DFT results

Q: What does PBE+D3(BJ) give for monoclinic AlAgSSe in No. 9?
A: The calculated Eg is 1.44 eV.

Q: What does HSE06@PBE give for a 2D slab of Zr2Hf2Se3S5?
A: The calculated Eg is 1.69 eV.

Q: What does PBEsol give for a (010) slab of orthorhombic Cu2Ni in No. 71 (film 8.8 angstroms in thickness)?
A: The calculated Eg is 0.00 eV.

In experiments on InAs0.50Sb0.50 (alloy, zinc blende, F-43m), the band gap is 0.11 eV (film, 5 K, magneto-infrared transmission).
Q: What does HSE06 give for a (11-20) slab of trigonal In2AsSb in No. 156 (film 9.0 angstroms in thickness)?
A: The calculated Eg is 1.43 eV.

Experimentally, WS2 (monolayer, P63/mmc) has an optical gap of 1.96 eV (monolayer, 300 K, photoluminescence).
Task: estimate the HSEsol result for a sheet of WS2 in P63/mmc (2 layers).
Answer: calculated Eg 1.92 eV

Measurements on Mg0.5Zn0.5O (alloy) find a band gap of 4.5 eV (film).
Q: What does PBE give for trigonal ZnMgO2 in No. 156?
A: The calculated Eg is 1.56 eV.

Experiment gives ZnS (P63mc) a band gap of 3.85 eV (4H).
Task: estimate the RPBE result for 4H-ZnS in P63mc.
Answer: calculated Eg 2.49 eV

Task: estimate the LDA result for a (100) slab of monoclinic TiSiGe in No. 12 (film 20.6 angstroms in thickness).
Answer: calculated Eg 0.00 eV

Task: estimate the PBEsol result for CoZn in P-6m2.
Answer: calculated Eg 0.00 eV

Task: estimate the HSE06 result for a (110) slab of ScYN2 (approx. thickness: 10 Å, orientation: {100} (parent cubic basis), substitution: In for outermost Y).
Answer: calculated Eg 1.01 eV

Q: What does PBEsol+D3(BJ) give for the (100) surface of KCuS2 in Cmcm (5.4 Å film)?
A: The calculated Eg is 0.76 eV.

Q: What does PBE give for the (010) surface of Ga2Al3As2Sb3 in Cm (4.3 Å film)?
A: The calculated Eg is 1.48 eV.